Simulation summary

At the PBE+D3(BJ) level, 2H-SnS2 in P-3m1 (-2% biaxial strain in the (0001) plane) shows a lattice constant a of 3.594 Å, a lattice constant c of 5.886 Å, a density of 4.609 g/cm³, a mean distance to the nearest neighbour of 2.563 Å, a shortest distance from Sn to its first shell of neighbours of 2.563 Å and a longest distance from Sn to its first shell of neighbours of 2.563 Å. In experiments on unstrained SnS2 (CdI2 type, P-3m1), a = 3.639, c = 5.884 Å. In experiments on unstrained SnS2 (berndtite, P-3m1), the density is 4.5 g/cm³ (synthetic).
According to PET-OMAD-S (machine-learned potential), sphalerite (ZnS) (remark: without LO-TO splitting) has a highest zone-center phonon of 278 cm-1. In the lab, it shows a highest zone-centre phonon of 278 cm⁻¹ (at 16 K, by Raman scattering).
At the PBEsol level, Ge-I (at 1.5 GPa) (remark: without LO-TO splitting) shows a highest zone-center phonon of 293 cm-1. In the lab, Ge (diamond, Fd-3m) at ambient pressure shows a highest zone-centre phonon of 300.7 cm⁻¹ (single crystal, 298 K, Raman scattering).
According to PBEsol0, ordered Cd0.5Zn0.5S in P-4m2 has a calculated smallest direct gap of 3.203 eV.
According to vdW-DF-cx, Hf2ZrCN2 in P3m1 (remark: doubtful: it includes the strain energy of another functional's geometry) has a formation energy of -1.8 eV/atom.
At the r2SCAN level, B2 ScRu in Pm-3m (+1% biaxial strain in the (001) plane, other dimensions held) shows a density of states within about 0.2 eV of the Fermi level of 0.823 states/eV per atom, a mean Fermi velocity of 5.732 10⁵ m/s, a Drude plasma energy (mean over directions) of 7.488 eV, a Drude plasma energy (in the basal plane) of 7.461 eV, a Drude plasma energy (along c) of 7.541 eV and a resistivity times mean free path, ρλ (mean over directions) of 6.580 10⁻¹⁶ Ω m².
According to MACE-MPA-0 (machine-learned potential), NbMoCo6 in P-6m2 has a volume of 12 Å³/atom.
According to PBEsol, ScGaN2 in R-3m has an elastic Debye temperature of 649.3 K.
At the PBE level, α-Ti shows a bulk modulus of 114 GPa. In experiments on it, the bulk modulus is 105 GPa.
According to PBE, A15 Nb3Ga in Pm-3n (on the lattice of Nb3Sb) has a density of states within about 0.2 eV of the Fermi level of 1.668 states/eV per atom.
According to PBEsol, BeZn2S3 in P3m1 has a long-wavelength refractive index (mean over directions) of 2.411 and a birefringence (extraordinary less ordinary index) of 0.024.
According to PBE, δ1-MoN has a formation energy of -0.6 eV/atom. In experiments on MoN (phase not stated), the formation enthalpy is -17 kcal/mol, or -0.369 eV/atom.
At the PBEsol on HSE06 bands + SOC level, rutile GeO2 shows an electron mobility at 300 K (mean over directions) of 397.7 cm²/(V s), an electron mobility at 300 K (in the basal plane) of 350.1 cm²/(V s) and an electron mobility at 300 K (along c) of 493.0 cm²/(V s).
According to r2SCAN, ScNi2Ga in Fm-3m has a density of states within about 0.2 eV of the Fermi level of 0.575 states/eV per atom and a mean Fermi velocity of 4.910 10⁵ m/s.
According to PBEsol, SnCdZnTe3 in P3m1 has an electron effective mass of 0.42 m_e.
At the GW (G₀W₀@LDA) level, rock-salt CaO in Fm-3m (+3.6% biaxial strain in the (001) plane, other dimensions held) shows a calculated band gap of 6.0 eV. Measurements on unstrained CaO (NaCl type, Fm-3m) find a band gap of 7.0 eV (approximate value).
At the r2SCAN level, L12 ScGa3 in Pm-3m shows a volume of 17 Å³/atom. Measurements on ScGa3 (Pm-3m) find a volume of 17.17 Å³/atom (diffraction).
According to vdW-DF-C09, CdAg2S2 in P-3m1 has an elastic constant C44 of 38.73 GPa and a Poisson's ratio (Hill average) of 0.440.
According to r2SCAN, TiMo in Pm-3m has a volume of 16 Å³/atom.
According to MACE-MPA-0 (machine-learned potential), K3AuO in Pm-3m (at 4.5 GPa) has a volume of 25 Å³/atom. When K3AuO (Pm-3m) at ambient pressure is measured, the volume is 28.78 Å³/atom (diffraction).
According to PBE, fcc Au (at 8 GPa) has a density of states within about 0.2 eV of the Fermi level of 0.273 states/eV per atom, a mean Fermi velocity of 13.67 10⁵ m/s, a Drude plasma energy (mean over directions) of 9.165 eV and a resistivity times mean free path, ρλ (mean over directions) of 8.136 10⁻¹⁶ Ω m². Experimentally, Au (Fm-3m) at ambient pressure has a plasma energy of 9.02 eV (Drude fit to measurements, epsilon infinity taken as 1).
At the PBEsol level, In2GaN3 in I-4m2 shows a calculated band gap of 0.0 eV.
According to PET-OMAD-S (machine-learned potential), ordered Mg0.5Zn0.5O in P4/mmm has a transverse speed of sound in a polycrystal of 4.351 km/s and an elastic Debye temperature of 678.8 K.
According to PBEsol, zinc-blende GaSb in F-43m (-1% uniaxial strain along [001]) has a shear modulus (Hill average) of 31.07 GPa, a Young's modulus (Hill average) of 77.86 GPa, an energy relative to the unstrained cell of 0.517 meV/atom, a Poisson's ratio (Hill average) of 0.253, a longitudinal speed of sound in a polycrystal of 4.096 km/s and a transverse speed of sound in a polycrystal of 2.356 km/s. In the lab, unstrained GaSb (F-43m) shows a shear modulus of 34 GPa (polycrystal, 298 K), a Young's modulus of 85 GPa (polycrystal, 298 K), a longitudinal speed of sound of 4.3 km/s and a transverse speed of sound of 2.52 km/s. In the lab, unstrained GaSb (sphalerite, F-43m) shows a Poisson's ratio of 0.3.